NaCd2AlS4 (I-42m); PET-OMat-S+D3(BJ) (machine-learned potential); cell volume per atom 23.6 Å3/atom
rock-salt GaN (Fm-3m), -3% biaxial strain in the (111) plane; DFT (r2SCAN); cell volume per atom 8.9 Å3/atom; vs observed: unstrained GaN (P63mc): volume 11.52 Å³/atom (diffraction)
PtAu3 (P-6m2); MACE-MPA-0 (machine-learned potential); cell volume per atom 17.5 Å3/atom
orthorhombic GaAlTe3 (#36); PET-OMat-S+D3(BJ) (machine-learned potential); cell volume per atom 28.6 Å3/atom